DFT results

compound & space group & system & measured & theory & remark & result \\
\hline
ordered Cd$_{0.5}$Zn$_{0.5}$Cl$_2$ & - & nanosheet, strained +1.2% along both in-plane axes & - & LDA & - & IP 8.01 eV \\
InAlS$_3$ & R3c & sheared by +3% between the [11$\bar{2}$0] and [0001] axes & - & HSE06@PBE & - & calculated VBM–CBM gap 2.33 eV \\
ordered Ga$_{0.875}$Al$_{0.125}$P$_{0.375}$As$_{0.625}$ & Pm & - & - & PET-OMAD-S (machine-learned potential) & - & wavenumber of the lowest-lying optical phonon at the Brillouin zone centre (negative if imaginary) 48.79 cm-1 \\
rubidium aluminate & Fd$\bar{3}$m & +0.8% equibiaxial strain in (111) & - & PET-OMAD-S (machine-learned potential) & - & E$_{strained}$ − E$_{unstrained}$ 1.345 meV atom⁻¹; mean in-plane stress σ$_∥$ (positive = tensile) 1.646 GPa \\
cubic cadmium selenide & F$\bar{4}$3m & +1% equibiaxial strain in (001) & unstrained CdSe (zincblende, F-43m): zone-centre TO phonon 169 cm⁻¹ (300 K) & PBE & without LO-TO splitting & highest phonon wavenumber at q = 0 (without LO–TO splitting) 157 cm-1 \\
ordered W$_{0.5}$Mo$_{0.5}$Se$_2$ & P$\bar{6}$m2 & -1% equibiaxial strain in (0001) & - & LDA & - & mean atomic volume 19.1 Å^3/atom \\
PdHg & P213 & - & PdHg (P4/mmm): volume 16.95 Å³/atom (diffraction) & PET-OMAD-S (machine-learned potential) & - & mean atomic volume 17.5 Å^3/atom \\
GaAl$_2$P$_2$As & Imm2 & sheared by +1.5% between the [001] and [100] axes & - & CHGNet 0.3.0+D3(BJ) (machine-learned potential) & without LO-TO splitting & highest phonon wavenumber at q = 0 (without LO–TO splitting) 354 cm-1 \\
B6N5Sb & P-62m & - & - & GFN1-xTB (tight binding) & - & mean atomic volume 10.2 Å^3/atom \\
NbW2MoS8 & Pmm2 & - & - & PBE+D3(BJ) & - & mean atomic volume 17.6 Å^3/atom \\
Sr$_2$MgB$_2$O$_6$ & C2/m & - & optical gap 7.21 eV (single crystal, UV cut-off edge in transmission) & HSE06+D3(BJ) & - & calculated min. direct gap 6.571 eV \\
Zn6PAs3 & R-3m & - & - & PBEsol & - & ρ$_{calc}$ 5.577 g/cm³; mean nearest-neighbor separation 2.461 Å; a-axis lattice constant 8.106 Å; c lattice constant 10.17 Å; average of the 4 shortest interatomic distances from the Zn site 2.503 Å \\
ordered Mg$_{0.5}$Zn$_{0.5}$S$_{0.5}$Se$_{0.5}$ & R3m & - & - & PET-OMAD-S (machine-learned potential) & - & C$_{44}$ 34.85 GPa \\
TiTaSiGe & Cm & - & - & PBE & - & DOS within ~0.2 eV of E$_F$ 0.499 states/eV per atom; mean carrier speed at the Fermi energy 4.390 10⁵ m/s \\
WRu2N3 & P-6m2 & - & - & PET-OMat-S (machine-learned potential) & - & wavenumber of the lowest-lying optical phonon at the Brillouin zone centre (negative if imaginary) -159.7 cm-1 \\
TiS2 & P63mc & - & TiS2 (1T, P-3m1): band gap 0.17 eV & HSE06 & - & calculated VBM–CBM gap 0.54 eV \\
α-LiBi & - & +0.8% strain applied along the [100] axis & - & PBEsol & doubtful: the k-mesh, or the interpolation on it, may be too coarse; without LO-TO splitting & highest phonon wavenumber at q = 0 (without LO–TO splitting) 271 cm-1 \\
rock-salt manganese monoxide & Fm$\bar{3}$m & - & volume 10.97 Å³/atom (diffraction) & PBE & not the ground state & mean atomic volume 11.0 Å^3/atom \\
ordered Mg$_{0.5}$Hg$_{0.5}$Se$_{0.75}$Te$_{0.25}$ & Pm & - & - & MACE-MPA-0 (machine-learned potential) & - & G$_H$ 13.99 GPa; modulus of elasticity (Hill average) 37.55 GPa \\
PtNiGeSi & Pmn2$_1$ & +1.5% equibiaxial strain in (100) & - & PBEsol & - & DOS at the Fermi level 0.299 states/eV per atom; E$_{strained}$ − E$_{unstrained}$ 4.252 meV atom⁻¹; mean in-plane stress σ$_∥$ (positive = tensile) 2.985 GPa \\
ordered InTe$_{0.5}$Se$_{0.5}$ & R3m & - & - & LDA & - & compression modulus 28 GPa \\
FeAu$_3$ & Pm$\bar{3}$m & - & FeAu3 (alloy, Fm-3m): saturation moment per atom 0.725 μB & r2SCAN & not the ground state & magnetic moment per atom 0.80 Bohr magnetons per atom \\
sodium iodide & Fm$\bar{3}$m & -0.5% equibiaxial strain in (111) & - & PBE & - & effective mass of electrons 0.28 m_0 \\
V2GaN & P63/mmc & +1% uniaxial strain along [0001] & - & r2SCAN+rVV10 & - & DOS within ~0.2 eV of E$_F$ 0.748 states/eV per atom \\
Nb$_2$TiWO$_8$ & Cm & at 9 gigapascals & - & r2SCAN & doubtful: the cells may differ in a second way, such as a distortion that only some of them made, so their differences needn't come from the stated change & mean atomic volume 12.1 Å^3/atom \\
HfSSe & P3m1 & sheared by +3% between the [0001] and [1$\bar{1}$00] axes & - & GW (G0W0 from LDA) & - & calculated VBM–CBM gap 1.08 eV \\
SrHgPBr & Pmm2 & - & - & PBE+D3(BJ) & - & formation enthalpy -0.94 eV per atom \\
Ta$_2$WRu & P4/mmm & -1.5% strain applied along the [110] axis & - & PET-OMat-S (machine-learned potential) & - & E$_{strained}$ − E$_{unstrained}$ 3.278 meV atom⁻¹; uniaxial stress (tension positive) -4.222 GPa \\
PdPtAu$_2$ & P$\bar{6}$m2 & - & - & r2SCAN & - & mean atomic volume 16.3 Å^3/atom \\
ordered CdS$_{0.25}$Se$_{0.25}$Te$_{0.5}$ & Pm & - & - & PET-MAD-S 1.6 (machine-learned potential) & - & mean atomic volume 31.0 Å^3/atom \\
Cd2SSe & I212121 & - & - & HSE06@PBE & - & calculated min. direct gap 1.577 eV \\
ordered InSe$_{0.5}$S$_{0.5}$ & - & nanosheet, strained +0.5% along both in-plane axes & - & PBE & doubtful & IP 6.01 eV \\